Calculations on TiAgAl2 (space group P4/mmm) (at 3 GPa) with EAM (force field) (remark: doubtful: it relaxed to a cell whose proportions differ from the given one's by over 8%) yield a cell volume per atom of 16.7 Å³/atom.
Experiment gives unstrained SiO2 (P3221) a volume of 12.56 Å³/atom (diffraction). With GGA-PBEsol, we obtain for alpha-quartz SiO2 (space group P3221) (+0.75% biaxial strain in the (11-20) plane) a cell volume per atom of 12.9 Å³/atom.
With PET-OMat-S (machine-learned potential), we obtain for Hf3WSi8 (space group Amm2) a cell volume per atom of 15.8 Å³/atom.
Calculations on ordered Mg₀.₂Zn₀.₈O (space group I4̄m2) (7.5 GPa) with r²SCAN yield a cell volume per atom of 11.3 Å³/atom.
Calculations on BaSrZr2O6 (space group P4/mmm) (+2% biaxial strain in the (001) plane) with GGA-PBEsol yield a cell volume per atom of 14.9 Å³/atom.
With GGA-PBEsol, we obtain for antiperovskite Co₄N a cell volume per atom of 9.9 Å³/atom.
With RPBE, we obtain for MgNiPCl (space group I-4m2) a cell volume per atom of 18.4 Å³/atom.
Calculations on ordered Sn₀.₂₅Si₀.₇₅ (space group R3̄m) with revTPSS yield a cell volume per atom of 24.8 Å³/atom.
Calculations on InNO₄ (space group P3₁21) with r²SCAN yield a cell volume per atom of 9.9 Å³/atom.
Calculations on Rb2Pd3Te4 (space group Fddd) with PET-MAD-S 1.6 (machine-learned potential) yield a cell volume per atom of 32.2 Å³/atom.
Calculations on Ga₂Al₂B₃As₇ (space group I4̄m2) (+2.4% uniaxial strain parallel to [100]) with PET-MAD-S 1.6 (machine-learned potential) yield a cell volume per atom of 18.9 Å³/atom.
Calculations on GeSi5N8 (space group R-3m) with MACE-MPA-0+D3(BJ) (machine-learned potential) yield a cell volume per atom of 8.6 Å³/atom.
Calculations on WMo2N3 (space group P63/mmc) (at 2.5 GPa) with MACE-MPA-0 (machine-learned potential) yield a cell volume per atom of 9.9 Å³/atom.
Calculations on Ga₂AlN₂Sb (space group I4̄m2) with GGA-PBE yield a cell volume per atom of 16.4 Å³/atom.
Calculations on the calcium bismuth iodide CaBiI (space group Fmmm) with GGA-PBE yield a cell volume per atom of 34.7 Å³/atom.
Calculations on the vanadium platinum silicide VPt₂Si₃ (space group Pmc2₁) (biaxially strained by +2.4% in the (001) plane) with PET-OMAD-S (machine-learned potential) yield a cell volume per atom of 14.6 Å³/atom.
Calculations on ordered Sc₀.₇₅Al₀.₂₅N (space group P6̄m2) with MACE-MPA-0 (machine-learned potential) yield a cell volume per atom of 12.6 Å³/atom.
In experiments on TiPd3 (Pm-3m), the volume is 13.94 Å³/atom (diffraction). With r²SCAN+rVV10, we obtain for L12 TiPd₃ a cell volume per atom of 14.7 Å³/atom.
Calculations on the niobium tungsten silicide NbW₂Si₆ (space group C222) with GGA-PBEsol yield a cell volume per atom of 13.6 Å³/atom.
Calculations on K2NiF4-type Sr₂SnO₄ (space group I4/mmm) (biaxially strained by -1.6% in the (110) plane) with PET-OMAD-S (machine-learned potential) yield a cell volume per atom of 14.5 Å³/atom.
In the lab, GaSe (P63/mmc) shows a volume of 24.13 Å³/atom (diffraction). With r²SCAN+D3(BJ), we obtain for gamma-GaSe a cell volume per atom of 24.5 Å³/atom.
In the lab, unstrained TiO2 (P42/mnm) shows a volume of 10.38 Å³/atom (diffraction). With rigid-ion Morse (force field), we obtain for rutile (TiO₂) (+2% uniaxial strain parallel to [100]) a cell volume per atom of 10.6 Å³/atom.
Calculations on the aluminum niobium oxide AlNbO₄ (space group P4̄m2) with GGA-PBEsol yield a cell volume per atom of 9.7 Å³/atom.
Calculations on Pt₃S₂Se₄ (space group C2/m) (biaxially strained by -1.6% in the (001) plane) with PBE+D3(BJ) yield a cell volume per atom of 19.0 Å³/atom.